Simulation summary

We ran PBEsol on Bi substituting for Sn in Mn2ZrSnO6 (space group R3) (1 in 4) and found that its M_tot per cell is 1.002 μB and its maximum spin magnetic moment on a single atom is 4.326 μB.

When WGeSi(110) (space group I4mm) (slab thickness = 7.0 Å) is calculated with PBE, the WF is 4.36 eV.

When Co3Ge2SeS (space group R3m) is calculated with PET-OMat-S (machine-learned potential), the compression modulus is 100 GPa.

When rutile-type WO2 is calculated with r2SCAN, the volume is 11.0 Å³ per atom. When WO2 (P21/c) is measured, the volume is 11.09 Å³/atom (diffraction).

We ran r2SCAN+D3(BJ) on v_{H}× in fluorite-type LaH2 (space group Fm-3m) (supercell of 48 atoms) and found that its density of states within about 0.4 eV of the Fermi energy is 0.333 states/eV per atom.

When Se_{W}× in tantalum tungsten selenide (TaWSe4) (space group P-6m2) (24-site supercell, all Δμ = 0 relative to the elemental phases) is calculated with vdW-DF-cx (remark: doubtful: it includes the strain energy of another functional's geometry), the formation energy E_f is 4.20 eV.

We ran PBEsol on intermetallic Ru2Al3(001) (space group I4/mmm) (slab thickness = 21.4 Å) (remark: doubtful) and found that its density of states within about 0.2 eV of the Fermi energy is 0.230 states/eV per atom.

We ran PET-OMat-S (machine-learned potential) on ordered In0.5Ga0.5P0.5Sb0.5 (space group R3m) and found that its volume is 28.1 Å³ per atom.